| crystal | symmetry | case | theory | remark | result | experiment |
|---|---|---|---|---|---|---|
| trigonal In3 N4 Sc1 | P3m1 | +1.6% biaxial strain in the (0001) plane | DFT (PBEsol) | - | energy relative to the unstrained cell 5.231 meV/atom; mean in-plane stress, positive in tension 3.591 GPa | - |
| monoclinic Hf1 O8 Si1 Zr2 | Pm | - | MACE-MPA-0 (machine-learned potential) | - | volume 11.8 Å³/atom | - |
| orthorhombic Al2 As1 P1 | Pmn2₁ | - | DFT (PBEsol) | - | longitudinal speed of sound in a polycrystal 6.606 km/s; transverse speed of sound in a polycrystal 3.651 km/s; elastic Debye temperature 434.6 K | - |
| tetragonal Co1 Ga5 Ti1 | P4/mmm | -2% uniaxial strain along [001] | rev-vdW-DF2 | - | density of states within about 0.2 eV of the Fermi level 0.436 states/eV per atom; energy relative to the unstrained cell 2.796 meV/atom; uniaxial stress, positive in tension -2.717 GPa | - |
| orthorhombic Au3 Pd3 Sn2 | Amm2 | - | DFT (PBEsol) | - | formation energy -0.29 eV/atom | - |
| cubic lanthanum monosulphide | Fm3̄m | on the lattice of LaSe | DFT (PBE) | - | density of states within about 0.2 eV of the Fermi level 0.565 states/eV per atom; mean Fermi velocity 7.452 10⁵ m/s; shear modulus (Hill average) 27.50 GPa; Young's modulus (Hill average) 69.09 GPa; elastic constant C11 108.5 GPa; elastic constant C12 16.57 GPa | - |
| trigonal B1 In1 N1 Sb1 | P3m1 | -1.2% biaxial strain in the (0001) plane | r2SCAN meta-GGA | - | density of states within about 0.2 eV of the Fermi level 0.115 states/eV per atom; energy relative to the unstrained cell 3.996 meV/atom; mean in-plane stress, positive in tension -2.979 GPa | - |
| tetragonal Cs2 O8 Ta2 Y1 | P4/mmm | - | DFT (PBE) | - | volume 17.8 Å³/atom | - |
| cubic Ca1 Na3 Se4 Y1 | P4̄3m | - | PET-OMat-S (machine-learned potential) | - | shear modulus (Hill average) 9.49 GPa; Young's modulus (Hill average) 26.03 GPa; elastic constant C11 46.83 GPa; elastic constant C12 27.14 GPa; elastic constant C44 9.26 GPa; Poisson's ratio (Hill average) 0.371 | - |
| tetragonal zinc chromite | I4₁/amd | +0.75% biaxial strain in the (001) plane | PET-OMat-S (machine-learned potential) | doubtful | energy relative to the unstrained cell 0.991 meV/atom; mean in-plane stress, positive in tension 1.934 GPa | - |
| Ga2 Se2 Te1 | - | nanosheet | revPBE | - | density of states within about 0.2 eV of the Fermi level 0.286 states/eV per atom | - |
| Mg2TiGeO6 | R3 | - | HSE06 hybrid DFT | - | calculated band gap 4.85 eV | - |
| NiCO3 | R-3c | - | mBJ | - | largest spin moment on one atom 1.813 μB | ordered moment 1.9 μB (for Ni, at 4.5 K, by neutron diffraction, on a powder) |
| CrO3 | Ama2 | - | PBE+D3(BJ) | doubtful | electron effective mass 6.39 m_e | - |
| In3Na5O4 | Cmmm | - | MACE-MPA-0 (machine-learned potential) | - | formation energy -1.02 eV/atom | - |
| rhombohedral aluminium carbide | - | - | PW91 | doubtful: it includes the strain energy of another functional's geometry | formation energy -0.20 eV/atom | formation enthalpy -215.8 kJ/mol, or -0.3195 eV/atom (298 K) |
| Mn2VSbSe5 | - | sheet | MS2 | doubtful | work function 5.50 eV | - |
| hexagonal boron nitride | - | - | non-SCC DFTB+LJ (tight binding) | doubtful | hole mass (harmonic mean over directions) 0.951 m_e | - |
| B2 LiAg | - | -2% uniaxial strain along [110] | PET-OMat-S (machine-learned potential) | - | volume 16.1 Å³/atom | unstrained LiAg (Pm-3m): volume 15.90 Å³/atom (diffraction) |
| tetragonal Co1 Ni1 Si4 | P4/mmm | -3% biaxial strain in the (001) plane | DFT (PBEsol) | - | volume 12.4 Å³/atom | - |
| CoPtGeSi | Pmm2 | - | PET-OMat-S (machine-learned potential) | - | lowest optical phonon at the zone centre (negative if imaginary) 119.4 cm⁻¹ | - |
| TiC | Fm-3m | on the lattice of HfC | DFT (PBE) | without LO-TO splitting | highest zone-center phonon 294 cm-1 | - |
| Li2CuO2 | Immm | - | PBEsol+U | - | magnetic moment 0.20 μB/atom | saturation moment per atom 0.198 μB (single crystal, in a saturating field, 1.45 K, pulsed-field magnetization to 60 T) |
| MgZr2O5 | Cmcm | - | PBE+D2 | - | electron effective mass 1.50 m_e | - |
| Ga3NPAs | P3m1 | +1.2% biaxial strain in the (11-20) plane | DFT (PBEsol) | - | volume 18.2 Å³/atom | - |
| TaNb2C3 | Immm | +2% biaxial strain in the (001) plane | DFT (PBEsol) | - | density of states within about 0.2 eV of the Fermi level 0.342 states/eV per atom | - |
| trigonal As2 Mg1 Pb1 | P3m1 | - | DFT-LDA | - | volume 27.8 Å³/atom | - |
| MgCdInGa3O8 | R3m | - | MACE-MPA-0 (machine-learned potential) | - | volume 11.9 Å³/atom | - |
| orthorhombic Co3 Fe1 Mn1 Pd3 | Pmmm | +3% shear strain between [100] and [001] | DFT-LDA | - | density of states within about 0.2 eV of the Fermi level 1.273 states/eV per atom; spin polarisation near the Fermi level -2.88 %; largest spin moment on one atom 2.848 μB; energy relative to the unstrained cell 4.738 meV/atom; shear stress 4.228 GPa | - |
| AlGaN2 | P3m1 | - | PET-MAD-S 1.6 (machine-learned potential) | - | volume 10.9 Å³/atom | - |
| orthorhombic Bi1 Ca2 O6 Ta1 | Pmm2 | - | r²SCAN+rVV10 | doubtful: it includes the strain energy of another functional's geometry | formation energy -2.63 eV/atom | - |
| Ni | Fd-3m | - | DFT (PBE) | - | density of states within about 0.2 eV of the Fermi level 2.122 states/eV per atom; spin polarisation near the Fermi level -72.16 %; largest spin moment on one atom 0.650 μB | Ni (fcc, Fm-3m): ordered moment 0.6 μB (for Ni, 0 K, neutron diffraction) |